Simulation summary

formula & symmetry & case & functional & atomic volume [Å³/atom] & lab value \\
\hline
SrZrO3 & Cmcm & - & PBEsol & 14 & SrZrO3 (Pnma): volume 13.79 Å³/atom (diffraction) \\
In4Ga2As3Sb3 & C2 & +1.2% uniaxial strain along [001] & r2SCAN & 30 & - \\